Q: What does HSE06 give for stannite-type Cu<sub>2</sub>ZnSiS<sub>4</sub>?
A: The theoretical band gap is 2.55 eV.
Experimentally, Cu2ZnSiS4 (α, orthorhombic) has a band gap of 3.04 eV.

Q: What does r2SCAN give for CaPdPb (P-62m, No. 189)?
A: The net magnetic moment is 0.00 μB per atom.

Q: What does PBE give for PuNi3-type GdFe<sub>3</sub>?
A: The formation energy is -0.06 eV per atom.
Experimentally, it has a formation enthalpy of -37.2 kJ/mol (at 298 K, by solution calorimetry).

Task: estimate the PBE result for Sc3TiVSi3 (P-31m).
Answer: formation energy -0.72 eV per atom